| Compound | Space group | Case | Functional | Remark | Result | experiment |
|---|---|---|---|---|---|---|
| RbAlTe2 | C2/c, monoclinic | - | r²SCAN+D3(BJ) | - | energy of formation -0.95 eV per atom | - |
| Cd2Hg3S3Se2 | Imm2, orthorhombic | (001) plane strained biaxially by +2.4%, remaining dimensions unchanged | r2SCAN | doubtful: two programs disagree under PBEsol | energy relative to the unstrained cell 10.81 meV/atom | - |
| silver aluminium diselenide | R-3m, rhombohedral | - | r2SCAN | - | volume 23.2 Å³ per atom | AgAlSe2 (I-42d): volume = 23.83 Å³/atom (diffraction) |
| hexagonal tungsten silicide | - | - | LDA | without LO-TO splitting | top optical phonon 426 cm⁻¹ | WSi2 (I4/mmm): highest zone-centre phonon = 450 cm⁻¹ (film, Raman scattering) |
| WRh2Cu | Pmmm, orthorhombic | - | PET-MAD-S 1.6 (machine-learned potential) | - | energy of formation -0.14 eV per atom | - |
| aluminum monophosphide | P42/mnm, tetragonal | (100) plane strained biaxially by +1.5% | SG4 | - | lowest optical phonon at the zone centre (negative if imaginary) 48.98 cm⁻¹; mean electronic relative permittivity 8.369; long-wavelength refractive index (mean over directions) 2.893 | unstrained AlP (cubic, F-43m): electronic permittivity = 7.4; unstrained AlP (zincblende, F-43m): refractive index = 3 (298 K) |
| MoPt2Au2 | P-3m1, trigonal | - | r2SCAN | - | lattice constant a 2.811 Å; lattice constant c 11.87 Å; density 18.00 g/cm³; mean distance to the nearest neighbour 2.758 Å; shortest distance from Au to its first shell of neighbours 2.811 Å; longest distance from Au to its first shell of neighbours 3.034 Å | - |
| CdZn2S3 | P3m1, trigonal | (11-20) plane strained biaxially by +1.6% | PET-OMAD-S (machine-learned potential) | - | mean lattice thermal conductivity at 300 K 11.06 W/(m K); lattice thermal conductivity across the c axis at 300 K 11.83 W/(m K); lattice thermal conductivity along the c axis at 300 K 9.505 W/(m K); mean lattice thermal conductivity at 300 K with a single isotope of each element 11.61 W/(m K) | - |